stannite-type Cu2MnSnSe4: calculated and measured properties

Lattice constant a: calculated: DFT (PBE) 5.805 Å; DFT (r2SCAN) 5.764 Å; DFT (PBEsol) 5.699 Å | lab: 5.762 Å (tetragonal); 5.744 Å (stannite, 300 K); 5.764 Å (tetragonal); 5.766 Å
Density: calculated: r²SCAN+rVV10 5.48 g/cm³; DFT (PBE) 5.279 g/cm³; DFT (r2SCAN) 5.4 g/cm³; hybrid DFT (HSE06) 5.27 g/cm³; DFT (PBEsol) 5.586 g/cm³ | lab: 5.43 g/cm³ (tetragonal, X-ray density); 5.42 g/cm³ (tetragonal, X-ray density)
Lattice constant c: calculated: DFT (PBEsol) 11.29 Å; DFT (r2SCAN) 11.4 Å; DFT (PBE) 11.51 Å | lab: 11.365 Å (tetragonal); 11.371 Å (tetragonal); 11.423 Å (stannite, 300 K)